gallium monoxide (space group Immm, #71), (010)-oriented surface, 6.0 Å film / GGA-PBEsol / calculated E_gap: 2.1 eV
Zr4Al (space group I4/m), (110) surface, 9.9 Å film / GGA-PBEsol / surface energy γ: 2.1 J m⁻²
Sb8Se3 (space group C2/m, #12), Te substitutional on Se (Te_Se) (3-fold site), 1 in 9 / r2SCAN+D3(BJ) / substitution energy: 0.2 eV
Pb7S2Se5 (space group C2/m), neutral Se vacancy (site 1 of 3), 42-atom cell, from the pure elements / HSE (remark: doubtful: it includes the strain energy of another functional's geometry) / formation enthalpy: 2.4 eV
SrSnO3 (space group R-3c), (11-20) surface, 5.8 Å film / r²SCAN / E_vac − E_VBM: 5.8 eV; vs measured: SrSnO3 (Pnma): ionisation energy 7.923 eV (film, 11 nm, in situ UPS)
NbPtCu4 (space group F-43m), neutral Cu vacancy, 24-atom cell, from the pure elements / AM05 (remark: doubtful: it includes the strain energy of another functional's geometry) / formation enthalpy: 1.2 eV
intermetallic Ti2MoAl (space group P4/mmm, #123) / GGA-PBEsol / formation energy per atom: -0.3 eV/atom
tin platinum sulfide SnPtS4 (space group C2/m, #12) / r2SCAN+rVV10 / strong-absorption edge at α = 10 × 10⁴ cm⁻¹: 1.885 eV / optical reflectivity at a wavelength of 589 nm: 38.54 % / n(589 nm): 4.020 / extinction coefficient at 589 nm: 0.982 / n(193 nm): 2.266 / extinction coefficient at 193 nm: 1.645
intermetallic Pd4Au3Sn2 (space group C2/m, #12), (100)-oriented surface, 8.4 Å film / r²SCAN / surface energy γ: 1.2 J m⁻²
Mg2La8Ag4ZnCu (space group P2/m) / r²SCAN (remark: doubtful: the cell and its end members may not have kept one structure) / MgLa4Ag2Zn–MgLa4Ag2Cu mixing energy (R-3m endmembers as reference): -2.071 meV atom⁻¹
Mg2GaAl3O8 (space group R3m), F substituting for O (next to 3 Al and 1 Mg), 1 in 32 / r²SCAN / substitution energy: 1.9 eV
La2AuSb4 (space group P-4m2), Sn substituting for Sb (site 2 of 3), 6.25% Sn / MVS / electronic DOS in a window of about ±0.4 eV centered on the Fermi energy: 0.384 states/eV per atom
intermetallic Ru2Co3Ni (space group Pm, #6) / GAM / electronic DOS in a window of about ±0.4 eV centered on the Fermi energy: 1.181 states/eV per atom / spin polarization around the Fermi energy: -30.06 % / largest on-site spin moment: 1.891 μ_B
uranyl fluoride (space group R-3m, #166), 2D sheet, 2 layers / r2SCAN+D3(BJ) / E_vac − E_VBM: 9.2 eV
Sr2H3B5O11 (space group C2, #5), neutral H-site vacancy (V_H) (1-fold site), 42-atom cell / r²SCAN / net μ_spin per cell: 1 μ_B / largest on-site spin moment: 0.683 μ_B
SiSO (space group I212121, #24) / WC / isotropic shear modulus μ (Hill approximation): 27.52 GPa / VRH Young's modulus: 65.31 GPa / Voigt-Reuss-Hill Poisson ratio ν_VRH: 0.186 / polycrystalline P-wave velocity: 5.498 km s⁻¹ / polycrystalline transverse sound velocity: 3.413 km s⁻¹ / Debye temperature from elastic constants: 428.7 K